| Formula | Symmetry | Case | observed | Theory | Remark | Heat of formation [eV per atom] |
|---|---|---|---|---|---|---|
| Zn2BaCs2Se4 | #12 | - | - | BEEF-vdW | - | -1.24 |
| ZrAlAgSe4 | #82 | - | - | HSE | - | -0.95 |
| CoRbO2 | #194 | - | - | mBEEF | - | -1.33 |
| PtCoCd2N | #123 | - | - | WC | doubtful: it includes the strain energy of another functional's geometry | 0.18 |
| Mo3Hf2Ta3C8 | P2/m | - | - | vdW-DF2 | doubtful: it includes the strain energy of another functional's geometry | -0.38 |
| InCdAu6Sc8 | #12 | - | - | r²SCAN | - | -0.77 |
| PtBa4TeI2 | #10 | - | - | HSE | doubtful: it includes the strain energy of another functional's geometry | -1.54 |
| B2 USb | - | - | USb (Fm-3m): formation enthalpy -139 kJ/mol (298.15 K, direct reaction calorimetry) | r²SCAN | - | -0.58 |
| ZrTi2N | Cmmm | - | - | WC | - | -1.09 |
| NbLaPb2O6 | #12 | - | - | r²SCAN | - | -2.50 |
| Ru2LaKO6 | #123 | - | - | AM05 | doubtful: it includes the strain energy of another functional's geometry | -1.68 |
| Bi2Mg2RbCs | #99 | - | - | r²SCAN | - | -0.62 |
| NiMg2O4 | #65 | - | - | RPA@r2SCAN | - | -2.13 |
| PtSnTiSe6 | #149 | - | - | r2SCAN+rVV10 | - | -0.66 |
| C6H17AsN2O5 | #2 | - | - | MACE-MPA-0+D3(BJ) (machine-learned potential) | - | -0.61 |
| Sc3Hf3MnTeSe | P-6 | spins ferromagnetic | - | WC | doubtful: it includes the strain energy of another functional's geometry | -0.66 |
| LiPdSr2As2 | #59 | - | - | GGA-PBEsol | - | -0.96 |
| Sn3GaNb2 | #43 | - | - | r²SCAN | - | -0.08 |
| InCuSc2O5 | #156 | - | - | HSE | doubtful: it includes the strain energy of another functional's geometry | -2.36 |
| AuCa2P | #160 | - | - | WC | doubtful: it includes the strain energy of another functional's geometry | -0.86 |
| Ga5N3Se3 | #25 | - | - | PET-MAD-S 1.6 (machine-learned potential) | - | -0.48 |
| Ti5Co4Ta | #123 | - | - | WC | doubtful: it includes the strain energy of another functional's geometry | -0.33 |
| NiIrMnTa | #47 | - | - | r²SCAN | doubtful | -0.42 |
| AlK3F6 | #87 | - | AlK3F6 (I41/a): formation enthalpy -3330 kJ/mol (298 K, thermochemical tables) | rMS-RPBEl | doubtful: it includes the strain energy of another functional's geometry | -3.01 |